Calculated properties

AgB [R-3m] by r²SCAN → density ρ 7.984 g cm⁻³, ⟨dNN⟩ 2.198 Å, a 2.994 Å, lattice parameter c 19.08 Å, average of the 6 shortest interatomic distances from the Ag site 2.669 Å
SrLaAg2Ga2 [P-3m1], uniaxial strain ∥ [11-20]: -1.2% by r²SCAN → density ρ 6.361 g cm⁻³, ⟨dNN⟩ 2.884 Å, shortest Sr nearest-neighbour distance 3.420 Å
Ni4SeO3 [I-42m] by r²SCAN → density ρ 6.441 g cm⁻³, ⟨dNN⟩ 1.926 Å, a 4.184 Å, lattice parameter c 10.65 Å, O–neighbour distance averaged over the 4 closest atoms 1.945 Å, Se–neighbour distance averaged over the 4 closest atoms 2.145 Å
Mg2HgO3 [Cmcm] by r²SCAN → density ρ 7.216 g cm⁻³, ⟨dNN⟩ 2.089 Å, a 4.562 Å, b-axis length 13.66 Å, lattice parameter c 4.391 Å, average of the 6 shortest interatomic distances from the Hg site 2.342 Å
Cs2MnI5Br [I4mm] by r²SCAN → density ρ 4.621 g cm⁻³, ⟨dNN⟩ 2.961 Å, a 8.020 Å, lattice parameter c 11.56 Å, average of the 12 shortest interatomic distances from the Cs site 4.041 Å
Hf2TiS3Se3 [P3m1] by r²SCAN+D3(BJ) → density ρ 5.993 g cm⁻³, ⟨dNN⟩ 2.544 Å, a 3.627 Å, lattice parameter c 17.95 Å, average of the 6 shortest interatomic distances from the Hf site 2.590 Å
LuCuSn [P6_3/mmc] by r²SCAN → density ρ 9.638 g cm⁻³, ⟨dNN⟩ 2.756 Å, a 4.446 Å, lattice parameter c 7.192 Å, average of the 3 shortest interatomic distances from the Sn site 2.567 Å [experimental value: a = 4.457, c = 7.093 Å (CaIn2 type)]
chalcopyrite CuAlS2 [I-42d] by r²SCAN → density ρ 3.497 g cm⁻³, ⟨dNN⟩ 2.274 Å, a 5.295 Å, lattice parameter c 10.48 Å, average of the 4 shortest interatomic distances from the Al site 2.264 Å [experimental value: density = 3.45 g/cm³, a = 5.323 Å]
CsRbIn2I4 [C2] by r²SCAN → density ρ 3.993 g cm⁻³, ⟨dNN⟩ 3.362 Å, a 10.77 Å, b-axis length 10.20 Å, lattice parameter c 8.784 Å, lattice angle β of the conventional cell 124.5 deg
SrCuIn3 [I4mm] by r²SCAN → density ρ 6.619 g cm⁻³, ⟨dNN⟩ 2.793 Å, a 4.578 Å, lattice parameter c 11.87 Å, average of the 16 shortest interatomic distances from the Sr site 3.617 Å
SrLaCu2P2 [P-3m1] by r²SCAN → density ρ 5.649 g cm⁻³, ⟨dNN⟩ 2.612 Å, a 4.056 Å, lattice parameter c 8.572 Å, average of the 3 shortest interatomic distances from the Cu site 2.343 Å
zincblende MgTe, +1.6% equibiaxial strain in (001) by r²SCAN → density ρ 3.705 g cm⁻³, ⟨dNN⟩ 2.808 Å, shortest Mg nearest-neighbour distance 2.808 Å, longest center-to-vertex distance in the Mg coordination polyhedron 2.808 Å, lattice strain perpendicular to the (001) planes -2.236 % [experimental value: unstrained MgTe (hexagonal, P63mc): density = 3.86 g/cm³]